DFT results

DFT-r2SCAN gives NaDyW2O8 (I-4) a bulk modulus B0 of 88 GPa.
r2SCAN+rVV10 predicts that tetragonal SbSc2 (P4/nmm, #129) has a bulk modulus B0 of 79 GPa.
DFT-r2SCAN predicts that orthorhombic Cu6GeIn (Pmm2, #25) has a bulk modulus B0 of 134 GPa.
DFT (LDA) predicts that cubic niobium stannide has a bulk modulus B0 of 187 GPa. In the lab, Nb3Sn (Pm-3n) shows a bulk modulus of 160 GPa (300 K).